DFT (r2SCAN) run on SmTiO₂N (Pmn2₁, No. 31) finished: average volume per atom = 11.8 Å³/atom
DFT (r2SCAN) run on LiBaCdInSe₄ (I-4, No. 82) finished: average volume per atom = 28.2 Å³/atom
r2SCANh run on Ta₇V₇MoO₃₇(TeO₃) (Cm, No. 8) finished: average volume per atom = 16.2 Å³/atom
hybrid DFT (HSE06) run on Cu₂GaAlS₄ (I-4, No. 82) finished: average volume per atom = 18.8 Å³/atom
hybrid DFT (HSE06) run on RbTlTi₂O₅ (P2₁/c, No. 14) finished: average volume per atom = 16.5 Å³/atom
DFT (r2SCAN) run on Gd₈Cr₇O₂₄ (P-1, No. 2) finished: average volume per atom = 11.4 Å³/atom
DFT (r2SCAN) run on Gd₂Cr₃O₁₂ (Fddd, No. 70) finished: average volume per atom = 14.3 Å³/atom
DFT (r2SCAN) run on LaPdAsO (R-3m) finished: average volume per atom = 19.2 Å³/atom
DFT (r2SCAN) run on Ba₄CrTiS₈ (Pmc2₁, No. 26) finished: average volume per atom = 27.3 Å³/atom
DFT (r2SCAN) run on Pr₅Pt₂Bi (I4/mcm, No. 140) finished: average volume per atom = 29.5 Å³/atom
r2SCAN+rVV10 run on BaCN2 (R-3m) finished: average volume per atom = 16.1 Å³/atom
DFT (r2SCAN) run on FeNi₂Te (Cmcm, No. 63) finished: average volume per atom = 15.3 Å³/atom
DFT (r2SCAN) run on CsLaS₂ (R-3m, No. 166) finished: average volume per atom = 32.9 Å³/atom
revTPSS run on MoAg₅₅Al₈ (P4/mmm, No. 123) finished: average volume per atom = 16.4 Å³/atom
DFT (r2SCAN) run on W₁₀Re₂GeSi (Pmma, No. 51) finished: average volume per atom = 15.3 Å³/atom
r2SCAN+rVV10 run on Ag5AuSc2Sb4S12 (P-1) finished: average volume per atom = 24.9 Å³/atom
r2SCANh run on Sc₂Te₃ (R-3m, No. 166) finished: average volume per atom = 31.1 Å³/atom; vs experiment: Sc2Te3 (Fddd): volume = 29.41 Å³/atom (298 K, diffraction)
DFT (r2SCAN) run on ZrMo₂C₂ (R-3m, No. 166) finished: average volume per atom = 12.6 Å³/atom
DFT (PBEsol) run on PaVO5 (Pbcm) finished: average volume per atom = 13.3 Å³/atom
vdW-DF3-opt2 run on Tl₂Ge₆S₇ (Cm, No. 8) finished: average volume per atom = 22.1 Å³/atom
DFT (r2SCAN) run on CaGd3LuSi3O13 (P63) finished: average volume per atom = 12.4 Å³/atom
DFT (r2SCAN) run on Ba4Nb6O13 (P4mm) finished: average volume per atom = 14.7 Å³/atom
r2SCAN+rVV10 run on BaGa₂Te₄ (Cccm, No. 66) finished: average volume per atom = 34.9 Å³/atom
DFT (r2SCAN) run on Hf₄Si₃As₅ (Pmm2, No. 25) finished: average volume per atom = 17.8 Å³/atom